Computed values

Formula  Symmetry  Case  Functional  Result  experimental value
quaternary Heusler CrFeCoGa  -  -  r2SCAN  highest magnetic moment on any atom 2.43 Bohr magnetons; μ_0M_s 0.48 T; absolute spin polarisation at the Fermi level 71 %; ferromagnetic stabilization energy relative to the lowest competing magnetic order -168 meV per magnetic atom  saturation moment per atom 0.5175 μB (cubic quaternary Heusler, LiMgPdSn type, 8 K, magnetisation isotherm)
Sc₃Ti  P6₃/mmc, hexagonal  -  PBE  magnetic moment 0.00 μB per atom  -
CsNbO3  P-1  species: H2O  r2SCAN  negative of the reaction energy for H₂O uptake 0.64 eV per molecule; gravimetric H₂O uptake in the first step 0.0 %  -
potassium germanium trichloride  P2₁2₁2₁, orthorhombic  -  r2SCAN+rVV10  volumetric mass density 2.61 g cm⁻³; energy above the convex hull of competing phases 15 meV atom⁻¹; atomisation energy per atom 3.31 eV atom⁻¹  -
CsCrO₂  C2/m, monoclinic  -  r2SCAN+U  highest magnetic moment on any atom 2.30 Bohr magnetons; μ_0M_s 0.00 T; ferromagnetic stabilization energy relative to the lowest competing magnetic order -5.4 meV per magnetic atom  -
Rb₃LuF₆  P2₁/c, monoclinic  -  r2SCAN  volumetric mass density 4.44 g cm⁻³; energy above the convex hull of competing phases -2 meV atom⁻¹; atomisation energy per atom 4.73 eV atom⁻¹  -
TlCuZrS₃  Cmcm, orthorhombic  -  HSE06  heat of formation -1.15 eV atom⁻¹  -
BaAuSb  P63/mmc  -  HSE06 with spin-orbit coupling  HSE06 band gap reduction due to spin-orbit coupling 0.00 eV  -